Crystal, Space group, System, Functional, Remark, Result, experimental value
PtMn, P4/mmm, -, HSE03, -, calculated band gap 0.00 eV, "band gap = 0 eV (metallic, no gap)"
La3Sn4Ge2, "C2/m, #12", -, MACE-MPA-0 (machine-learned potential), -, formation energy -0.60 eV/atom, -
Ca2PdCuP2, "P-6m2, #187", +2% biaxial strain in the (0001) plane, SCAN, -, calculated band gap 0.00 eV, -
Ge2Bi2Te5, "Cm, #8", +1.6% biaxial strain in the (100) plane, HSE06, -, calculated band gap 0.42 eV, -
Ti3Ni3GeSi2, "Imm2, #44", -, SevenNet-0 (machine-learned potential), -, shear modulus (Hill average) 40.30 GPa; Young's modulus (Hill average) 110.9 GPa; Poisson's ratio (Hill average) 0.376; longitudinal speed of sound in a polycrystal 6.014 km/s; transverse speed of sound in a polycrystal 2.679 km/s; elastic Debye temperature 367.1 K, -
ZrPo, "P6_3/mmc, #194", -, r2SCAN, "doubtful: the average over energy may be far from the value at the Fermi level itself, and can even change the other way", density of states within about 0.2 eV of the Fermi level 0.270 states/eV per atom, -
Ti2NbVSi4, "Pmmm, #47", -, PBEsol, -, volume 14.1 Å³/atom, -
Zr5Cr, "Cmmm, #65", -, WC, doubtful: it includes the strain energy of another functional's geometry, formation energy 0.15 eV/atom, -
LiScRhPt, "F-43m, #216", -, PET-MAD-S 1.6 (machine-learned potential), without LO-TO splitting, highest zone-center phonon 397 cm-1, -
VTa3C3Si, "R3m, #160", -, MACE-MPA-0 (machine-learned potential), -, formation energy -0.45 eV/atom, -
Mo3Co4Sn2, P-3m1, +2.25% shear strain between [1-100] and [0001], r2SCAN, -, magnetic moment 0.81 μB/atom, -
wurtz-kesterite Cu2ZnSiS4, -, -0.5% uniaxial strain along [100], HSE06, -, calculated smallest direct gap 3.132 eV, "unstrained Cu2ZnSiS4 (wurtz-stannite, Pmn21): smallest direct gap = 3.39 eV (single crystal, E perpendicular to c, extrapolated to 0 K, piezoreflectance)"
MoIr2, P6/mmm, -, PBEsol, -, formation energy -0.09 eV/atom, -
Zr5Te4, "I4/m, #87", +2% uniaxial strain along [100], CHGNet 0.3.0 (machine-learned potential), -, volume 25.9 Å³/atom, "unstrained Zr5Te4 (I4/m): volume = 24.74 Å³/atom (293 K, diffraction)"
Nb2PtPd3, "Pmm2, #25", -, r2SCAN, -, longest distance from Pt to its first shell of neighbours 2.831 Å, -
Cd3HgS4, Amm2, -, AM05, -, calculated smallest direct gap 0.681 eV, -
Rb2PbHfSe4, "P1, #1", -, PBEsol, -, formation energy -1.12 eV/atom, -
Hf6SnBi2, "P-62c, #190", -, r2SCAN, doubtful: a label or description may not fit the structure that was computed, energy relative to the P-62m order with 50% unlike pairs 34.94 meV/atom, -
InGa2Al4P7, "Imm2, #44", -, HSE06, -, calculated band gap 2.15 eV, -
Lu5TiZn6, Immm, -, r2SCAN, -, density of states within about 0.4 eV of the Fermi level 0.597 states/eV per atom; spin polarisation near the Fermi level 0.37 %; shear modulus (Hill average) 42.23 GPa; Young's modulus (Hill average) 106.8 GPa; largest spin moment on one atom 1.295 μB; Poisson's ratio (Hill average) 0.265, -
Rb2VBr5, I4mm, -, r2SCAN, -, spin polarisation near the Fermi level 100 %; largest spin moment on one atom 1.967 μB, -
Sn3CoNi12, "P4/mmm, #123", -, r2SCAN, -, formation energy -0.09 eV/atom, -
Co2AuCuSn4, P-3m1, -, r2SCAN, -, lattice constant a 4.044 Å; lattice constant c 10.40 Å; density 9.618 g/cm³; mean distance to the nearest neighbour 2.574 Å, -
MnFeAu4Ga2, "P4/mmm, #123", -, LDA, -, lowest optical phonon at the zone centre (negative if imaginary) -31.84 cm⁻¹, -
HgScAu, "Cmcm, #63", -, LAK, doubtful: it includes the strain energy of another functional's geometry, formation energy -0.32 eV/atom, -
In2CN2O2, P63/mmc, -, PBEsol, -, calculated smallest direct gap 2.126 eV, -
WAl3, "I4/mmm, #139", -, HSEsol, -, density of states within about 0.2 eV of the Fermi level 0.498 states/eV per atom; mean Fermi velocity 5.760 10⁵ m/s, -
Sn3Ge3Pb2, "R3m, #160", -, PET-MAD-S 1.6 (machine-learned potential), -, bulk modulus 45 GPa, -
C4H10NO5Re, "Pca2_1, #29", at 0.5 GPa, HSEsol+SOC, doubtful, hole mass (harmonic mean over directions) 7.779 m_e, -
LaAsS4, "I4_1/a, #88", -, r2SCAN, -, elastic constant C13 43.68 GPa; elastic constant C33 82.71 GPa; elastic constant C44 20.78 GPa; Poisson's ratio (Hill average) 0.344; longitudinal speed of sound in a polycrystal 4.813 km/s; transverse speed of sound in a polycrystal 2.345 km/s, -
InTe, "Fm-3m, #225", -, LDA, -, density of states within about 0.2 eV of the Fermi level 0.433 states/eV per atom; mean Fermi velocity 10.70 10⁵ m/s, -
CdPbTe2, P4/mmm, -, optB88-vdW, -, elastic Debye temperature 177.5 K, -